First-principles data

monoclinic InMgSiN3 (space group Cc); r2SCAN+D4; hole effective mass (harmonic mean over directions) 1.018 m_0
hexagonal lanthanum scandium oxide (LaScO3) (space group P63/mmc); PW91; computed E_gap 3.25 eV [measured: LaScO3 (Pnma): band gap 6.0 eV (onset of optical conductivity)]
orthorhombic Mo-Ni-Cu-Al compound MoNiCuAl (space group Pmmm); DFT (PBE) (remark: doubtful: the average over energy may be far from the value at the Fermi level itself, and can even change the other way); N(E) within ~0.4 eV of EF 0.978 states/eV per atom
hexagonal Ni-Mn-Fe compound Ni2MnFe (space group P-6m2), 1:1 superlattice; SevenNet-l3i5 (machine-learned potential); isotropic shear modulus μ (Hill approximation) 85.64 GPa; Hill-averaged Young's modulus 222.2 GPa; c11 294.3 GPa; c12 103.5 GPa; c13 95.07 GPa; c33 511.9 GPa
indium gallium sulfide (InGaS2), isolated sheet, 2L, parallel, top-layer S over bottom-layer Ga; PBE+D3 (remark: doubtful); ionization potential 5.70 eV
monoclinic Co-Ni-Pt-Cu compound Co4NiPtCu2 (space group P2/m), 2:2 superlattice; DFT (PBEsol); N(E) within ~0.4 eV of EF 1.215 states/eV per atom; spin polarization around the Fermi energy -66.03 %; largest local magnetic moment (spin contribution) 1.757 μ_B
Ba2ZrPbO6 (space group P4/mmm), 1 + 1 superlattice; DFT (PBEsol) (remark: doubtful: it includes the strain energy of another functional's geometry); formation energy -2.58 eV atom⁻¹
lead bromide (PbBr2), isolated sheet, bilayer, parallel stacking, Br above subsurface Br; DFT (PBEsol); ionization potential 6.90 eV
2H-GaSb; r2SCAN meta-GGA; volume 28.8 Å³ per atom
orthorhombic SiS2; r2SCAN meta-GGA; CBM effective mass 0.88 m_0
orthorhombic Ba-Sr-Bi compound Ba3SrBi2 (space group Immm); DFT (PBE); volume 45.0 Å³ per atom
α-Fe; DFT (PBEsol); magnetization M 2.10 μB per atom [measured: saturation moment per atom 2.22 μB (from saturation magnetisation)]